DFT results

- zirconium carbide ZrC (No. 194), starting prototype: NiAs: PET-OMat-S (machine-learned potential) ΔE_f -0.37 eV atom⁻¹ [measured: ZrC (Fm-3m): formation enthalpy -48.5 kcal/mol, or -1.05 eV/atom (298 K)]
- ordered Sn0.25Ge0.75 (No. 186), +0.5% (0001) biaxial strain: MACE-MPA-0 (machine-learned potential) E_strain 0.481 meV atom⁻¹, mean in-plane stress σ_∥ (positive = tensile) 0.581 GPa
- Fe-Pd-Pt-Ni compound Fe4Pd2PtNi (No. 12): EAM (force field) Hill shear modulus 51.27 GPa, Hill-averaged Young's modulus 138.8 GPa, Poisson's ratio (Voigt–Reuss–Hill average) 0.353, longitudinal wave speed c_L in a polycrystal 4.473 km/s, transverse wave speed c_T in a polycrystalline solid 2.131 km/s, elastic-constant Debye temperature T_D 305.9 K
- ferruccite (NaBF4) (No. 63): GGA-PBEsol longest F bond length in the first coordination shell 1.406 angstrom
- IrRhCo2 (P2/m): MACE-MPA-0 (machine-learned potential) (remark: without LO-TO splitting) maximum zone-center phonon frequency (no LO-TO splitting) 228 cm^-1
- Cd2AgIn (F-43m): GGA-PBEsol calculated energy band gap 0.00 eV
- cubic Ba2BiTaO6 (No. 225), uniaxial strain ∥ [111]: +3%, transverse dimensions constant: GGA-PBE average electron effective mass 0.55 mₑ
- strontium lead titanium oxide Sr2PbTiO6 (No. 123): GGA-PBE ΔE_f -2.33 eV atom⁻¹
- Au-Cu-Sn compound AuCu3Sn4 (No. 12): PET-MAD-S 1.6 (machine-learned potential) Hill shear modulus 28.29 GPa, Hill-averaged Young's modulus 76.30 GPa, Poisson's ratio (Voigt–Reuss–Hill average) 0.348, longitudinal wave speed c_L in a polycrystal 3.664 km/s, transverse wave speed c_T in a polycrystalline solid 1.767 km/s, elastic-constant Debye temperature T_D 218.8 K
- 1T-SnSSe, +1% (0001) biaxial strain: PET-OMAD-S+D3(BJ) (machine-learned potential) E_strain 1.594 meV atom⁻¹, mean in-plane stress σ_∥ (positive = tensile) 1.107 GPa
- Pb3Pt2S4Se (No. 8): GGA-PBE mean atomic volume 23.0 Å³/atom
- CuPt-ordered In0.5Al0.5P (No. 160), -2.4% (0001) biaxial strain: PW91 calculated energy band gap 1.08 eV [measured: In0.5Al0.5P (alloy, F-43m): smallest direct gap 2.61 eV (film, 6e+17 carriers per cm³, p-type cladding layer in laser structure, photoreflectance)]
- Nb8AsP7 (C2), +1.5% uniaxial strain along [100], other dimensions held: MACE-MPA-0 (machine-learned potential) E_strain 4.174 meV atom⁻¹, uniaxial stress (tension positive) 5.491 GPa
- HfZrN2 (P-3m1), +0.75% uniaxial strain along [11-20]: r²SCAN unit cell dimension a 3.162 angstrom, c 10.89 angstrom, theoretical density 10.44 g cm⁻³, mean nearest-neighbour distance 2.265 angstrom, min. N–1NN distance 2.253 angstrom, longest N bond length in the first coordination shell 2.303 angstrom
- LiPZr2O6 (No. 123): MACE-MPA-0 (machine-learned potential) ΔE_f -2.00 eV atom⁻¹
- Co2PdPtCu4 (P4mm), at 15 GPa: EAM (force field) mean atomic volume 11.3 Å³/atom
- CuInC2O6 (No. 148), +2.25% (0001) biaxial strain: SevenNet-l3i5 (machine-learned potential) mean atomic volume 10.9 Å³/atom
- γ-Ge3N4: revTPSS ΔE (vs. P63/m phase) -7.30 meV atom⁻¹
- ordered Rb0.4K0.6Cl (No. 12), +1.2% (010) biaxial strain: GGA-PBEsol unit cell dimension a 16.28 angstrom, b 5.294 angstrom, c 6.665 angstrom, theoretical density 2.796 g cm⁻³, mean nearest-neighbour distance 3.249 angstrom, min. Rb–1NN distance 3.305 angstrom
- ruthenium platinum nickel germanide Ru2PtNiGe4 (No. 6), biaxially strained by +1.6% in the (001) plane, cell otherwise fixed: MACE-MPA-0+D3(BJ) (machine-learned potential) E_strain 8.626 meV atom⁻¹, mean in-plane stress σ_∥ (positive = tensile) 5.533 GPa
- calcium copper oxide CaCuO2 (No. 123): WC elastic constant C13 33.78 GPa, elastic constant C33 194.3 GPa, elastic constant C44 43.02 GPa, Poisson's ratio (Voigt–Reuss–Hill average) 0.266, longitudinal wave speed c_L in a polycrystal 6.982 km/s, transverse wave speed c_T in a polycrystalline solid 3.942 km/s
- ordered In0.5Ga0.5Te (No. 12): r²SCAN theoretical density 6.566 g cm⁻³, mean nearest-neighbour distance 3.013 angstrom, unit cell dimension a 7.404 angstrom, b 4.275 angstrom, c 7.451 angstrom, conventional unit cell angle β 109.4 degrees
- bismuth telluride Bi2Te3, two-dimensional crystal, biaxial strain ε_∥ = -1%: PET-OMat-S+D3(BJ) (machine-learned potential) lowest zone-center optical phonon frequency (negative if imaginary) 34.88 cm^-1
- MnGaAlO4 (Imma): r²SCAN largest local spin magnetic moment μ_spin 4.500 μ_B
- WC-type VN (P-6m2): GGA-PBEsol ⟨v_F⟩ 2.532 10⁵ m/s, Hill shear modulus 279.8 GPa, Hill-averaged Young's modulus 667.7 GPa, elastic constant C11 668.9 GPa, elastic constant C12 206.8 GPa, elastic constant C13 145.7 GPa [measured: VN (NaCl type, Fm-3m): shear modulus 142 GPa; VN (cubic, Fm-3m): Young's modulus 380 GPa (298 K)]
- Zr2TiSSe5 (Cm), at 1 GPa: LDA density of states N(E) averaged over approximately E_F ± 0.2 eV 0.180 states/eV per atom
- tantalum niobium molybdenum carbide Ta2Nb3MoC6 (No. 156), -1% (11-20) biaxial strain: PW91 calculated energy band gap 0.00 eV
- chromium selenide CrSe (No. 225), under 3 GPa: GGA-PBEsol density of states N(E) averaged over approximately E_F ± 0.2 eV 0.507 states/eV per atom, ⟨v_F⟩ 6.558 10⁵ m/s, spin polarization around the Fermi energy 57.34 %, Hill shear modulus 45.08 GPa, Hill-averaged Young's modulus 115.3 GPa, elastic constant C11 207.3 GPa
- LiAlPb2O6 (Pmm2): SCAN (remark: doubtful: it includes the strain energy of another functional's geometry) ΔE_f -1.47 eV atom⁻¹
- Ca-Co-Ag compound Ca2CoAg (No. 123): LDA (remark: doubtful: it includes the strain energy of another functional's geometry) ΔE_f 0.10 eV atom⁻¹
- InGaN2 (P3m1), +2% biaxial strain in the (0001) plane: GGA-PBEsol unit cell dimension a 3.421 angstrom, c 5.434 angstrom, theoretical density 6.408 g cm⁻³, mean nearest-neighbour distance 2.007 angstrom, min. Ga–1NN distance 1.929 angstrom, longest Ga bond length in the first coordination shell 2.053 angstrom
- PtTe2 (P-3m1): PBE+D3(BJ) ΔE_f -0.40 eV atom⁻¹ [measured: formation enthalpy -81 kJ/mol (powder, 298.15 K, calorimetry)]